{"formula": "h-boron nitride", "sg": "P63/mmc", "xc": "LDA", "mean atomic volume [Å³ per atom]": 8.8, "experiment": "volume = 9.04 Å³/atom (diffraction)"}
{"formula": "Au7Cu3", "sg": "C2", "xc": "PET-OMat-S (machine-learned potential)", "mean atomic volume [Å³ per atom]": 16.3}
{"formula": "SnSi4C5", "sg": "P3m1", "xc": "PET-MAD-S 1.6 (machine-learned potential)", "mean atomic volume [Å³ per atom]": 11.5}
{"formula": "Sc2InGaO6", "sg": "P-3m1", "xc": "MACE-MPA-0+D3(BJ) (machine-learned potential)", "mean atomic volume [Å³ per atom]": 12.4}
{"formula": "SrSnO3", "sg": "R-3", "xc": "PBE+D3", "mean atomic volume [Å³ per atom]": 15.3, "experiment": "SrSnO3 (Pnma): volume = 13.13 Å³/atom (diffraction)"}
{"formula": "Al2PAs", "sg": "R3m", "xc": "r²SCAN+D3(BJ)", "mean atomic volume [Å³ per atom]": 21.5}
{"formula": "α-titanium", "sg": "P63/mmc", "case": "-0.8% biaxial strain in the (0001) plane", "xc": "vdW-DF-C09", "mean atomic volume [Å³ per atom]": 16.6, "experiment": "unstrained Ti (P63/mmc): volume = 17.66 Å³/atom (diffraction)"}
{"formula": "alpha-BeI2", "sg": "Ibam", "xc": "MACE-MPA-0+D3(BJ) (machine-learned potential)", "mean atomic volume [Å³ per atom]": 32.2, "experiment": "volume = 34.29 Å³/atom (diffraction)"}
{"formula": "MnSi12C2", "sg": "Imma", "xc": "PBE", "mean atomic volume [Å³ per atom]": 14.6}
{"formula": "alpha-tin", "sg": "Fd-3m", "xc": "RPBE", "mean atomic volume [Å³ per atom]": 38.0, "experiment": "volume = 34.19 Å³/atom (diffraction)"}
{"formula": "ZrSn3O8", "sg": "P3m1", "xc": "PBE+U", "mean atomic volume [Å³ per atom]": 30.7}
{"formula": "18H-silicon carbide", "xc": "PET-OMAD-S+D3(BJ) (machine-learned potential)", "mean atomic volume [Å³ per atom]": 10.2, "experiment": "SiC (24-layer polytype, R3m): volume = 10.37 Å³/atom (diffraction)"}
{"formula": "palladium silicide", "sg": "P-62m", "xc": "WC", "mean atomic volume [Å³ per atom]": 14.0, "experiment": "volume = 13.94 Å³/atom (diffraction)"}
{"formula": "HPTe3", "sg": "R-3", "xc": "PBEsol", "mean atomic volume [Å³ per atom]": 21.5}
{"formula": "CdHgZn2Se4", "sg": "P3m1", "xc": "Stillinger-Weber (force field)", "mean atomic volume [Å³ per atom]": 25.2}
{"formula": "NaFeN", "sg": "P63mc", "case": "+1% biaxial strain in the (10-10) plane", "xc": "PBEsol", "mean atomic volume [Å³ per atom]": 12.6}